Computed values

PBEsol gives ErVO4 in I41/amd a V/N of 12.8 A^3/atom. As measured, it has a volume of 13.17 Å³/atom (diffraction). BEEF-vdW gives clathrate-I Ba₄Au₃Ge₂₀ a cell parameter a of 11.058 Å. Experimentally, Ba4Au3Ge20 (Pm-3n) has a = 10.799 Å (diffraction). HSEsol gives monoclinic ZrO2 in P21/c an E_form of -3.69 eV per atom. Experiment gives it a formation enthalpy of -1100.6 kJ/mol (monoclinic, 298 K). B3LYP predicts that manganese(II) metasilicate clinopyroxene has an E_form of -2.66 eV per atom. In the lab, MnSiO3 (P-1) shows a formation enthalpy of -315.7 kcal/mol (298 K, crystalline). r2SCAN predicts that potassium monoferrite (KFeO₂) in Pbca has a V/N of 15.4 A^3/atom. Experimentally, it has a volume of 15.55 Å³/atom (diffraction). BLYP predicts that zircon-type holmium vanadate has a V/N of 13.8 A^3/atom. Measurements on HoVO4 (I41/amd) find a volume of 13.30 Å³/atom (diffraction). SCAN gives skutterudite CeRu₄P₁₂ a spin moment at the Ce site of 0.65 μB. B3LYP gives antifluorite dipotassium telluride a cell parameter a of 8.282 Å. Measurements on K2Te (Fm-3m) find a = 8.168 Å (antifluorite). PBEsol gives B1 rubidium chloride a cell parameter a of 6.543 Å. When RbCl (Fm-3m) is measured, a = 6.54 Å (rock salt, 298 K). HSE06+D3 gives Sr₅Nb₄O₁₅ in P-3c1 a static dielectric constant ε_0 of 48.8. Experiment gives it a static permittivity of 40 (polycrystal, 93% dense, microwave resonator). LDA predicts that 9R-barium ruthenium trioxide has a cell parameter a of 5.630 Å and a cell parameter along the c axis of 21.304 Å. In experiments on BaRuO3 (R-3m), a = 5.737, c = 21.593 Å (9-layer polytype, single crystal, 90 K, single-crystal X-ray diffraction). vdW-DF2 predicts that calcite-type FeBO3 in R-3c has a cell parameter a of 4.723 Å and a cell parameter along the c axis of 14.872 Å. Experiment gives it a = 4.626, c = 14.493 Å (rhombohedral calcite structure, single crystal). evGW0 predicts that cubic boron monophosphide (structure from r2SCAN relaxation) has a computed band gap E_g of 2.22 eV. In experiments on it, the band gap is 2.0 eV (zinc blende). vdW-DF2 gives filled skutterudite LaRu₄P₁₂ a cell parameter a of 8.355 Å. Measurements on it find a = 8.06 Å (powder). r²SCANh predicts that marcasite-type FeSe2 in Pnnm has a V/N of 16.5 A^3/atom. Experiment gives it a volume of 16.58 Å³/atom (diffraction). HSE06+D3 gives bcc potassium metal a bulk modulus K of 4 GPa. As measured, it has a bulk modulus of 3.2 GPa (experimental value quoted from Kittel's table). BEEF-vdW predicts that rock-salt AgCl in Fm-3m has a longitudinal wave velocity v_l of 2.94 km s⁻¹, a shear sound velocity of 1.19 km s⁻¹ and a Debye temperature (Θ_D) of 140 K. When it is measured, the longitudinal speed of sound is 3.114 km/s (rock salt, 295 K, Hill average of single-crystal elastic constants, ultrasonic pulse), the transverse speed of sound is 1.194 km/s (rock salt, 293 K, Hill average of single-crystal constants, ultrasonic pulse) and the Debye temperature is 180 K. r²SCAN0 predicts that YAuGe in P6₃mc has a cell parameter a of 4.415 Å and a cell parameter along the c axis of 7.336 Å. Experiment gives it a = 4.41, c = 7.309 Å (diffraction). PBEsol predicts that Co3O4 in Fd-3m (remark: without LO-TO splitting) has a highest phonon wavenumber at q = 0 (without LO–TO splitting) of 639 cm⁻¹. In the lab, Co3O4 (Fd-3m) shows a highest zone-centre phonon of 697 cm⁻¹ (spinel, powder, Raman). HSE06+D3 predicts that spinel FeV₂O₄ (remark: D3 may have made this false) has a polycrystalline shear modulus G of 45.2 GPa, a Young's modulus (isotropic average) of 125 GPa and an isotropic Poisson's ratio of 0.385. r2SCAN predicts that Bi₂I₄O₁₃ in P2₁2₁2₁ has a computed band gap E_g of 3.65 eV. r2SCAN predicts that pyrochlore yttrium dititanate has a V/N of 11.7 A^3/atom. Experiment gives Y2Ti2O7 (Fd-3m) a volume of 11.70 Å³/atom (293 K, diffraction). PBE+U predicts that Y₂Mo₄O₁₅ in P2₁/c has an E_form of -2.52 eV per atom. r2SCAN gives Pd3Pb in Pm-3m a crystal cohesive energy of 4.08 eV per atom. LAK gives yttrium dialuminide (YAl₂) in Fd-3m a bulk modulus K of 88 GPa. Experimentally, YAl2 (Fd-3m) has a bulk modulus of 80 GPa. an optimally tuned hybrid gives CsTbCdSe3 in Cmcm (on the r2SCAN+rVV10 structure) (remark: 4f levels left out) a computed band gap E_g of 3.82 eV. Measurements on CsTbCdSe3 (Cmcm) find a band gap of 2.67 eV (single crystal, (010) face). r2SCAN gives tetragonal palladium(II) sulfide a V/N of 17.5 A^3/atom. Experimentally, it has a volume of 17.07 Å³/atom (diffraction). PBE gives L12 PdAu₃ in Pm-3m a cell parameter a of 4.100 Å. HSE06 gives CePO4 in P21/c a V/N of 12.6 A^3/atom. Experimentally, CePO4 (P21/c) has a volume of 12.50 Å³/atom (diffraction). LAK predicts that calcium subnitride (Ca₂N) in R-3m has a polycrystalline shear modulus G of 15.9 GPa, a Young's modulus (isotropic average) of 41.8 GPa, an isotropic Poisson's ratio of 0.313, a C11 of 110 GPa, a C12 of 29.5 GPa and a C13 of 5.7 GPa. HSE06 gives Cs2In2(Te4O10)(TeO3)2 in P-1 a V/N of 18.9 A^3/atom. Experimentally, it has a volume of 17.95 Å³/atom (298 K, diffraction). r²SCAN+rVV10 predicts that BaGd₂ZnO₅ in Pnma (remark: in its own antiferromagnetic order) has a net spin moment of 0.00 μB per atom.